Computed values

According to PBEsol+U+V, cobalt dioxide (C2/m) (element: Co) has an average linear-response Hubbard U of 9.25 eV, a mean linear-response V (metal–ligand) of 1.54 eV and a fraction of d character at the top of the valence band in PBEsol+U+V of 5 %. According to HSE06, Sc2MgO (R-3m) has a calculated bandgap of 0.00 eV. At the r2SCAN level, LiBeAs (P4/nmm) shows a theoretical density of 3.48 g/cm³, a formation energy with respect to competing phases of -115 meV atom⁻¹ and a cohesive energy Ec of 3.33 eV atom⁻¹. In the lab, it shows a density of 3.41 g/cm³ (ZrSiS type, single crystal). According to r²SCAN+rVV10, a (201)-oriented SrAu2Bi4 surface (P42/mnm) has a surface energy σ of 0.52 J m⁻². According to r²SCAN+rVV10, a (130)-oriented Y4PbS2 surface (Cmcm) has a WF of 3.34 eV. According to G₀W₀@r²SCAN (with r²SCAN's spin-orbit coupling added), Pb4SeS3 (R-3m) has a calculated lowest direct energy gap at the G0W0 level including spin–orbit interaction of 0.45 eV and a calculated difference between the direct and fundamental band gaps (G0W0+SOC) of 0.00 eV. At the RPBE level, a (010)-oriented MgTi2N3 surface (Pnma) shows a non-dissociative H2O adsorption energy with the RPBE functional of -0.32 eV. According to G₀W₀@r²SCAN (with r²SCAN's spin-orbit coupling added), RaGe7N10 (Pc) has a calculated lowest direct energy gap at the G0W0 level including spin–orbit interaction of 4.18 eV and a calculated difference between the direct and fundamental band gaps (G0W0+SOC) of 0.09 eV. At the r2SCAN level, a (210)-oriented barium sulfate surface (Pnma) shows an ionization potential (IP) of 7.14 eV. At the r²SCAN, with faces that a learned potential relaxed and DFT didn't level, G-phase Hf6Co16Si7 shows a 5 nm particle formation energy from slabs optimized with a machine learning potential rather than DFT of -0.340 eV atom⁻¹. At the r2SCAN level, Hf2CAs (P63/mmc) shows an elongation of the equilibrium morphology of 1.32, an ECS flatness of 1, an area fraction of the dominant facet family in the Wulff shape of 46 %, a weighted surface energy γ̄ (Wulff shape) of 1.70 J m⁻², a ΔEf (5 nm particle) of -0.886 eV atom⁻¹ and a Wadell sphericity of the Wulff polyhedron of 0.93. At the r2SCAN level, DyFeCo3Ga (P2/m) shows a shear modulus of 65 GPa and a Young's modulus (Y) of 168 GPa. According to r²SCAN+U, zinc metavanadate (P-1) has a mean atomic volume of 11.2 Å³/atom. Experiment gives ZnV2O6 (C2) a volume of 11.07 Å³/atom (diffraction). At the an estimate of Ce³⁺'s light (r²SCAN+U ΔSCF and a learned potential's force constants, scaled to measurement) level, dolomite-type SrSn(BO3)2 shows an estimated Ce³⁺ 5d→4f emission energy of 3.81 eV. According to HSE06, Ra2WO5 (Pnma) has a calculated Eg (direct) of 4.29 eV. According to r²SCAN with spin-orbit coupling, ΔSCF scaled to measurement, Mg4TeSe3 (Pmn21) (ion: Sb3+, site: Mg3) has an A-band (¹S_0 → ³P_1) absorption energy EA of trivalent antimony of 1.97 eV and an Eem(Sb³⁺) of 1.06 eV. According to the study of adsorption in BEEF-vdW (on RPBE's structures), a (101)-oriented L10-ordered FeAu surface has a Bayesian error estimate for the COOH adsorption energy (BEEF-vdW) of 0.21 eV, a spread of the binding energy difference between adsorbed COOH and HCOO across the BEEF-vdW ensemble of 0.15 eV and a Bayesian error estimate for the HCOO adsorption energy (BEEF-vdW) of 0.26 eV. At the r2SCAN level, sodium cyanate (Cm) (spin-paired calculation) shows a calculated Eg (direct) of 5.29 eV. At the HSE06 level, orthorhombic calcium manganite shows a largest site-resolved magnetic moment of 2.54 Bohr magnetons, a net magnetization of 0.00 T and an energetic preference for ferromagnetism over the lowest-lying alternative ordering of -37 meV per magnetic atom. When it is measured, the ordered moment is 2.6 μB (for Mn). At the r2SCAN level, Nb3Bi (Pm-3n) shows a mean atomic volume of 19.2 Å³/atom. At the r²SCAN+D4 level, Au2Sb3 (R-3m) shows a calculated bandgap of 0.00 eV. At the r²SCAN+rVV10 level, Ba4SnS5 (I4/m) shows a theoretical density of 4.43 g/cm³ and a cohesive energy Ec of 4.78 eV atom⁻¹. According to LDA, ScB4 (P4/mbm) has a calculated bandgap of 0.00 eV. According to r2SCAN, a (22-1)-oriented Ce2Cu2Zn surface (C2/m) has a surface energy σ of 1.07 J m⁻².